Simulation summary

## tungsten disulfide, freestanding sheet, under an in-plane biaxial strain of -1%
DFT-PBEsol results
energy relative to the unstrained structure: 3.517 meV atom⁻¹
mean in-plane stress (σxx + σyy)/2 (negative in compression): -2.011 N/m

## KSe3I (R3m)
DFT-r2SCAN results
calculated minimum direct energy gap: 1.162 eV

## La2HgPbSi2 (Imm2)
DFT-PBEsol results
calculated bandgap: 0.00 eV

## PtNi3Al4 (R3)
PET-OMat-S (machine-learned potential) results
volume: 13.0 Å^3/atom

## YTeCl (P63mc)
PBE+D3(BJ) results
directionally averaged hole effective mass (harmonic mean): 0.834 m₀
Voigt–Reuss–Hill shear modulus: 11.55 GPa
VRH Young's modulus: 29.37 GPa
C11: 63.73 GPa
C12: 20.66 GPa

## Ga8As7P (P3m1)
PET-MAD-S 1.6+D3(BJ) (machine-learned potential) results
remark: without LO-TO splitting
ω_max(Γ): 361 cm^-1

## B2 ruthenium monosilicide, -1% isotropic strain within the (001) plane
DFT-PBE results
volume: 12.5 Å^3/atom

## CdZn3S3Se (R3m), +2% biaxial strain in the (0001) plane
DFT-PBEsol results
energy relative to the unstrained structure: 6.636 meV atom⁻¹
⟨σ∥⟩ (tension positive): 2.594 GPa

## BaO (P4/nmm)
DFT-PBEsol results
calculated minimum direct energy gap: 3.425 eV
expt.: BaO (NaCl type, Fm-3m): smallest direct gap = 3.98 eV (single crystal, 2 K, direct gap at X point)

## Ge2C3 (R-3m), at 1.5 GPa
rVV10 results
volume change: -1.625 %

## Pb3HfNb2O9 (Cmmm), -3% isotropic strain within the (001) plane
WC results
calculated bandgap: 0.00 eV

## ordered Cs0.75Rb0.25Cl0.25I0.75 (R-3m)
DFT-PBEsol results
E_form: -1.74 eV/atom

## vanadium dioxide(B) (C2/m), +0.8% isotropic strain within the (001) plane
DFT-PBE results
a-axis lattice constant: 12.09 Å
b: 3.743 Å
unit cell dimension c: 6.389 Å
mass density: 3.987 g/cc
average nearest-neighbor distance: 1.817 Å
minimum first-shell coordination distance d_min of O: 1.702 Å
expt.: VO2 (C2/m): a = 12.093, b = 3.702, c = 6.433 Å (on the paper's own axes); unstrained VO2 (VO2(B), C2/m): density = 4.05 g/cm³

## Ni6Ge2P (P-62m), -1% isotropic strain within the (0001) plane
DFT-PBEsol results
average DOS within approximately ±0.2 eV of the Fermi level: 0.232 states/eV per atom
energy relative to the unstrained structure: 1.356 meV atom⁻¹
⟨σ∥⟩ (tension positive): -1.519 GPa

## YLuO3 (R3c)
DFT-PBE results
calculated minimum direct energy gap: 4.673 eV

## ordered Hg0.5Cd0.5S0.75Se0.25 (P3m1), lattice parameters set to Hg2Zn2S3Se values
r2SCANh results
calculated bandgap: 0.89 eV